[HSEsol] barium nickel tungsten oxide Ba2NiWO6 (space group No. 225): Debye temperature TD = 457 K
[revTPSS] ordered In0.5Al0.5P (space group No. 122): computed bandgap = 1.68 eV [lab value: In0.5Al0.5P (alloy, F-43m): smallest direct gap = 2.61 eV (film, 6e+17 carriers per cm³, p-type cladding layer in laser structure, photoreflectance)]
[LDA] BaCuSeF (space group No. 129): length of lattice vector a = 4.114 Å, c-axis length = 8.929 Å [lab value: a = 4.239, c = 9.122 Å]
[B3LYP] brucite Mg(OH)2: C33 = 25.0 GPa, C44 = 15.8 GPa, C66 = 55.2 GPa [lab value: C33 = 46.3 GPa (brucite, trigonal, single crystal, 300 K, Brillouin scattering), C44 = 21.7 GPa (brucite, trigonal, single crystal, 300 K, Brillouin scattering)]
[revTPSS] Ce2O3 (space group P-3m1): length of lattice vector a = 3.834 Å, c-axis length = 5.937 Å [lab value: a = 3.88, c = 6.06 Å (D5_2 type, trigonal)]
[vdW-DF3-opt2] HfRh intermetallic (space group No. 221): magnetization M = 0.00 μB/atom
[GGA-PBE] barium manganese phosphide BaMn2P2 (space group No. 139): longitudinal acoustic velocity (vL) = 4.52 km/s, shear sound velocity = 2.74 km/s, Debye temperature TD = 330 K [lab value: Debye temperature = 348 K (ThCr2Si2-type tetragonal, single crystal, calorimetric, low-temperature heat capacity)]
[revTPSS] cesium yttrium cadmium selenide CsYCdSe3 (space group No. 63): average volume per atom = 31.8 Å³ per atom [lab value: volume = 30.91 Å³/atom (153 K, diffraction)]
[r²SCAN+D3] tetragonal ZrAl3: ΔHf = -0.53 eV per atom [lab value: formation enthalpy = -206.4 kJ/mol, or -0.5348 eV/atom (D023 tetragonal (tI16), 298 K, solution calorimetry in liquid Al)]
[revPBE] gadolinium oxide Gd2O3 (space group No. 206): average volume per atom = 16.3 Å³ per atom [lab value: volume = 15.70 Å³/atom (diffraction)]
[r²SCAN] alpha-Bi2O3 (space group No. 14): computed bandgap = 2.76 eV [lab value: band gap = 2.8 eV (α, monoclinic)]
[optB88-vdW] spinel CoCr2O4 (space group No. 227): site-resolved spin magnetic moment of Co = 2.23 Bohr magnetons, site-resolved spin magnetic moment of Cr = 2.32 Bohr magnetons
[GGA-PBEsol] klockmannite CuSe (space group No. 194): ΔHf = -0.10 eV per atom [lab value: formation enthalpy = -39.6 kJ/mol, or -0.205 eV per atom (at 298 K, by calorimetry)]
[HSEsol] L12 LuPt3: ΔHf = -1.17 eV per atom
[HSE06+D3] Ba2V2Te2O11 (space group No. 11): length of lattice vector a = 7.418 Å, b-axis length = 7.604 Å, c-axis length = 9.500 Å, lattice angle β = 93.88 degrees
[RPBE] cubic double perovskite Sr2AlNbO6: length of lattice vector a = 7.918 Å [lab value: a = 7.786 Å (experimental cell edge)]
[revPBE] cobalt titanium oxide CoTiO3 (space group No. 148): εs = 31.7 [lab value: static permittivity = 19.5 (ceramic, microwave frequency)]
[rev-vdW-DF2] rutile SnO2 (space group No. 136): K0 = 183 GPa [lab value: bulk modulus = 218 GPa (cassiterite, isothermal)]
[r²SCAN+rVV10] B2 YMg (space group No. 221): average volume per atom = 27.5 Å³ per atom [lab value: volume = 27.20 Å³/atom (diffraction)]
[PBE+D3] vanadium molybdenum oxide VMoO5 (space group No. 85) (remark: D3 may have made this false): length of lattice vector a = 6.596 Å, c-axis length = 4.385 Å [lab value: a = 6.608, c = 4.265 Å]
[r²SCAN] Li2SO4·H2O (space group No. 4): cohesive energy per atom = 4.22 eV per atom
[HSEsol] BaGa2Si2O8 (space group No. 15) (remark: of the electrons alone, at long wavelengths): refractive index (RI) = 1.62, Δn = 0.0168
[r²SCANh] phenacite (Be2SiO4): C33 = 411 GPa, C44 = 93.4 GPa, C66 = 98.6 GPa [lab value: C33 = 391 GPa, C44 = 91.4 GPa]
[GGA-PBEsol] frankdicksonite (BaF2): computed bandgap = 6.83 eV [lab value: band gap = 10.59 eV (fluorite, low temperature)]
[rVV10] LiNO3 (space group No. 167): length of lattice vector a = 4.696 Å, c-axis length = 14.955 Å [lab value: a = 4.692, c = 15.22 Å]
[HSE06] Pb4Ga4GeS12 (space group No. 114), r2SCAN-optimized structure: computed min. direct gap = 3.25 eV [lab value: band gap = 2.28 eV (optical absorption edge)]
[PBE+D3] Pd3P2S8 (space group No. 164): ΔHf = -0.30 eV per atom
[r²SCANh] barium gadolinium zinc oxide BaGd2ZnO5 (space group No. 62): computed min. direct gap = 4.36 eV
[SCAN] α-CsPbCl3: length of lattice vector a = 5.649 Å [lab value: a = 5.599 Å (cubic perovskite, above 47 C)]
[OFR2] sodium zinc tin sulfide Na2ZnSn2S6 (space group No. 43): length of lattice vector a = 12.970 Å, b-axis length = 23.382 Å, c-axis length = 7.233 Å [lab value: a = 12.951, b = 23.58, c = 7.285 Å (293 K, diffraction, on the paper's own axes)]
[RPBE] L10 TiRh: average volume per atom = 15.3 Å³ per atom [lab value: volume = 14.60 Å³/atom (diffraction)]
[r²SCAN] HfAg intermetallic (space group No. 129): average volume per atom = 19.3 Å³ per atom